Q: What does rSCAN give for Mg$_2$CdZnTe$_4$ (P$\bar{4}$m2) (under 1.5 GPa pressure)?
A: The calculated band gap is 2.09 eV.

Q: What does SevenNet-l3i5 (machine-learned potential) give for LaAuZn$_2$Ga (I$\bar{4}$m2)?
A: The formation energy is -0.54 eV per atom.

Q: What does RS-DDH give for CsRbSe (F$\bar{4}$3m) (same cell size and shape as CsRbTe)?
A: The calculated band gap is 3.15 eV.

Experiment gives CuAl (C2/m) a volume of 14.03 Å³/atom (diffraction).
Q: What does rVV10+SOC give for CuAl (P4/mmm)?
A: The volume is 13.6 Å³ per atom.

Task: estimate the MACE-MPA-0 (machine-learned potential) result for Al$_4$N$_3$P (I$\bar{4}$2m).
Answer: shear modulus (Hill average) 77.17 GPa, Young's modulus (Hill average) 198.5 GPa, elastic constant C11 219.1 GPa, elastic constant C12 111.1 GPa, elastic constant C13 132.0 GPa and elastic constant C33 206.1 GPa

Task: estimate the HSEsol result for CuAl$_4$InO$_8$ (R3m) (same cell size and shape as CuAl$_4$GaO$_8$).
Answer: calculated smallest direct gap 2.491 eV

Task: estimate the HSE result for Ag$_2$SnSe$_2$Te (Cmc2$_1$).
Answer: volume 30.0 Å³ per atom

Task: estimate the DFT-LDA result for CdHgTl2Cl2 (P-4m2).
Answer: volume 26.5 Å³ per atom

Task: estimate the r2SCAN+rVV10 result for Fe$_3$PbSb$_2$ (P$\bar{6}$m2).
Answer: formation energy 0.18 eV per atom

Q: What does r2SCAN+D4 give for Cs$_3$AgO (P6$_3$/mmc)?
A: The formation energy is -0.67 eV per atom.

Task: estimate the DFT-LDA result for Nb$_4$AlSiC$_2$ (P$\bar{6}$m2) (remark: doubtful: it includes the strain energy of another functional's geometry).
Answer: formation energy -0.60 eV per atom

Q: What does r²SCAN give for TiPtS$_3$Se (P3m1)?
A: The net magnetic moment is 0.05 μB per atom.

As measured, WSSe (P3m1) has an optical gap of 1.84 eV (film, 1 layer, photoluminescence band centre).
Task: estimate the DD-PBE0 result for WSSe (Cm).
Answer: calculated band gap 1.40 eV

Q: What does SOGGA give for Cu2Te2S (C2/m)?
A: The volume is 21.5 Å³ per atom.

Q: What does GGA-PBEsol give for K2NaGaI4 (P2/m)?
A: The formation energy is -1.26 eV per atom.

Q: What does PET-OMat-S (machine-learned potential) give for V$_5$Al (Cmmm) (under 15 GPa pressure)?
A: The lowest optical phonon at the zone centre (negative if imaginary) is 161.1 cm⁻¹.